Computed values

## In2GaAlAs4 in No. 6, +3% biaxial strain in the (100) plane
HSE06 hybrid DFT results
calculated E_gap: 0.49 eV

## Be2Ge in Fm-3m, +2.25% biaxial strain in the (110) plane
DFT (PBEsol) results
electronic DOS in a window of about ±0.2 eV centered on the Fermi energy: 0.101 states/eV per atom
total energy per atom referenced to zero strain: 8.297 meV/atom
mean in-plane normal stress in the tension-positive convention: 4.647 GPa

## Hg2PbP2 in No. 115, at 3 GPa
DFT (PBE) results
electronic DOS in a window of about ±0.2 eV centered on the Fermi energy: 0.456 states/eV per atom

## TaP in I41md
optB88-vdW results
V/N: 16.0 Å3/atom

## NbCo2Pt in No. 123, +2% uniaxial strain along [110], other dimensions held
DFT (PBEsol) results
⟨dNN⟩: 2.621 Å
shortest Pt–X distance (X in the first shell): 2.621 Å
maximum first-shell bond length around platinum: 2.732 Å

## theta-tantalum(III) nitride in No. 187, +1.2% biaxial strain in the (0001) plane
DFT (PBEsol) results
lowest zone-center optical phonon frequency (negative if imaginary): 518.1 cm-1

## Li2Bi in No. 227
DFT (PBE) results
V/N: 21.3 Å3/atom

## SnSi3O8 in C2
SevenNet-0 (machine-learned potential) results
remark: without LO-TO splitting
highest phonon wavenumber at q = 0 (without LO–TO splitting): 1143 cm-1

## rutile GeO2 in P42/mnm, +2% biaxial strain in the (001) plane
HSE06@PBE results
calculated direct gap Eg,dir: 2.824 eV
expt.: unstrained GeO2 (rutile, P42/mnm): band gap 4.68 eV (10 K, optical absorption)

## Sr2CdWS6 in No. 87
PET-OMat-S (machine-learned potential) results
V/N: 23.3 Å3/atom

## W2CoNi in Pmmm, on the lattice of W2PtNi
RPBE results
calculated E_gap: 0.00 eV

## cobalt disilicide in No. 139
DFT (PBE) results
K0: 171 GPa
expt.: CoSi2 (Fm-3m): bulk modulus 158 GPa (298 K, 660 Å film on Si(100), from fitted C11 and C12, Brillouin scattering)

## BiSeCl in Pnma
DFT (PBE) results
a: 12.88 Å
b lattice parameter: 4.158 Å
lattice parameter c: 7.804 Å
ρ: 5.138 g/cc
⟨dNN⟩: 2.861 Å
shortest Bi–X distance (X in the first shell): 2.817 Å

## GaAl in No. 221
DFT (PBEsol) results
E_f: 0.07 eV per atom

## InAgB2C2 in No. 164
vdW-DF-cx results
remark: doubtful: it includes the strain energy of another functional's geometry
E_f: 0.34 eV per atom

## In3AsSb2 in No. 156
BLYP+D3 results
E_f: -0.25 eV per atom